DFT (PBEsol) gives α-Ti3C2Si a density of states within about 0.4 eV of the Fermi energy of 0.310 states/eV per atom.

DFT (PBE) predicts that TiMn2 (space group #194) (biaxially strained by -2% in the (0001) plane) has a density of states within about 0.4 eV of the Fermi energy of 1.280 states/eV per atom, a strain energy of 11.33 meV atom⁻¹ and a mean in-plane normal stress in the tension-positive convention of -7.259 GPa.

DFT (PBEsol) gives ordered Ta0.5Nb0.5O2 (space group #47) (ε = +2.4% along [010], all other strain components zero) a density of states within about 0.4 eV of the Fermi energy of 0.420 states/eV per atom and an axial stress under uniaxial loading (tensile positive) of 12.53 GPa.

r2SCAN meta-GGA predicts that TiMo3CN3 (space group P3m1) (-0.75% biaxial strain in the (11-20) plane) has a density of states within about 0.4 eV of the Fermi energy of 0.430 states/eV per atom, a strain energy of 2.709 meV atom⁻¹ and a mean in-plane normal stress in the tension-positive convention of -5.544 GPa.

DFT (PBEsol) predicts that Sr3NiIrO6 (space group #167) (remark: doubtful) has a density of states within about 0.4 eV of the Fermi energy of 0.451 states/eV per atom and a near-EF spin polarization of 0.49 %.

DFT (PBE) predicts that CoAu6Si (space group #123) (same cell size and shape as CoPd6Si) has a density of states within about 0.4 eV of the Fermi energy of 0.650 states/eV per atom and a maximum local spin moment of 1.378 Bohr magnetons.

AM05 gives HfTi5C3N3 (space group #8) (biaxially strained by +3.6% in the (100) plane) a density of states within about 0.4 eV of the Fermi energy of 0.327 states/eV per atom.

DFT (PBEsol) predicts that spinel CuGa2O4 (space group Fd-3m) has a density of states within about 0.4 eV of the Fermi energy of 0.454 states/eV per atom, a near-EF spin polarization of -77.06 % and a maximum local spin moment of 0.614 Bohr magnetons.

DFT (PBE) predicts that Ta3Ru5B2 (space group #127) (-2.4% uniaxial strain parallel to [110]) has a density of states within about 0.4 eV of the Fermi energy of 0.274 states/eV per atom and an axial stress under uniaxial loading (tensile positive) of -10.09 GPa.

MS2 predicts that ordered PtS0.75Se1.25 (space group #156) (under +1.5% shear between [0001] and [1-100]) has a density of states within about 0.4 eV of the Fermi energy of 0.158 states/eV per atom.

revTPSS predicts that Hf3Nb4C3N4 (space group #8) (+1% uniaxial strain parallel to [010]) has a density of states within about 0.4 eV of the Fermi energy of 0.329 states/eV per atom.

DFT (PBE) predicts that Ta3Ti2WN6 (space group #143) (biaxially strained by +2.4% in the (0001) plane) has a density of states within about 0.4 eV of the Fermi energy of 0.147 states/eV per atom, a strain energy of 24.77 meV atom⁻¹ and a mean in-plane normal stress in the tension-positive convention of 14.51 GPa.

DFT (PBE) gives Zr3Mo2Si3 (space group #193) a density of states within about 0.4 eV of the Fermi energy of 0.582 states/eV per atom.

r2SCAN meta-GGA gives HfNb5CN5 (space group #156) (pressurized to 4 GPa) a density of states within about 0.4 eV of the Fermi energy of 0.388 states/eV per atom.

vdW-DF-cx predicts that Ba3VO5 (space group #140) (remark: doubtful) has a density of states within about 0.4 eV of the Fermi energy of 0.341 states/eV per atom and a near-EF spin polarization of 81.56 %.

DFT (PBE) gives ferberite (FeWO4) a density of states within about 0.4 eV of the Fermi energy of 0.454 states/eV per atom, a near-EF spin polarization of -99.86 % and a maximum local spin moment of 3.571 Bohr magnetons. In the lab, it shows an ordered moment of 4.75 μB (for Fe, at 30 K, by neutron diffraction, on a powder).

DFT (PBEsol) predicts that ZrTi2N3 (space group #65) has a density of states within about 0.4 eV of the Fermi energy of 0.403 states/eV per atom and a relative energy E_rel (reference: I4/mmm ordering) of 9.336 meV atom⁻¹.

PBE+D3(BJ) predicts that Al3B3N4As2 (space group P3m1) has a density of states within about 0.4 eV of the Fermi energy of 0.127 states/eV per atom.

LAK predicts that Zr3CN2 (space group #12) (same cell size and shape as Ti3CN2) has a density of states within about 0.4 eV of the Fermi energy of 0.211 states/eV per atom.

LAK predicts that W2MoReS8 (space group #25) (same cell size and shape as W2MoReSe8) has a density of states within about 0.4 eV of the Fermi energy of 0.217 states/eV per atom.

PW91 gives YMn6Sn6 (space group #191) a density of states within about 0.4 eV of the Fermi energy of 0.597 states/eV per atom, a near-EF spin polarization of -17.86 % and a maximum local spin moment of 2.321 Bohr magnetons. In the lab, it shows an ordered moment of 2.26 μB (single crystal, for Mn, 3 K, saturation magnetization per Mn).

WC predicts that one-dimensional long-period superstructure PdCu3 (space group #123) (pressurized to 1.5 GPa) has a density of states within about 0.4 eV of the Fermi energy of 0.302 states/eV per atom.

DFT-LDA predicts that ordered TaW0.5Mo0.5Al6 (space group #47) (under +4.5% shear between [001] and [010]) (remark: doubtful) has a density of states within about 0.4 eV of the Fermi energy of 0.377 states/eV per atom.

DFT-LDA predicts that Ge5C7 (space group P3m1) has a density of states within about 0.4 eV of the Fermi energy of 0.147 states/eV per atom.

DFT-LDA predicts that Al2InGa3N3Sb3 (space group #157) has a density of states within about 0.4 eV of the Fermi energy of 0.220 states/eV per atom.

DFT (PBEsol) gives HfFe6Ge6 (space group #191) a density of states within about 0.4 eV of the Fermi energy of 0.893 states/eV per atom, a near-EF spin polarization of -24.25 % and a maximum local spin moment of 1.846 Bohr magnetons. As measured, HfFe6Ge6 (P6/mmm) has an ordered moment of 1.9 μB (for Fe, at a low temperature, by neutron diffraction, on a powder).

SCAN predicts that Ti3C2Ge (space group #194) has a density of states within about 0.4 eV of the Fermi energy of 0.306 states/eV per atom.

PW91 predicts that Mo9PtTiCu (space group #99) (same cell size and shape as Mo9PtNiCu) has a density of states within about 0.4 eV of the Fermi energy of 0.873 states/eV per atom.

DFT (PBEsol) predicts that RuCo2NiSi8 (space group Cmmm) has a density of states within about 0.4 eV of the Fermi energy of 0.329 states/eV per atom.

rSCAN predicts that ZrWAlC (space group P-6m2) has a density of states within about 0.4 eV of the Fermi energy of 0.499 states/eV per atom.

DFT-LDA predicts that AuSbAsCl (space group #156) has a density of states within about 0.4 eV of the Fermi energy of 0.449 states/eV per atom.

rSCAN gives MnPd2Sb (space group P4/mmm) (spins ferromagnetic) a density of states within about 0.4 eV of the Fermi energy of 0.474 states/eV per atom, a near-EF spin polarization of -7.90 % and a maximum local spin moment of 4.208 Bohr magnetons. In experiments on MnPd2Sb (Fm-3m), the ordered moment is 4.4 μB (for Mn, magnetic and neutron diffraction study).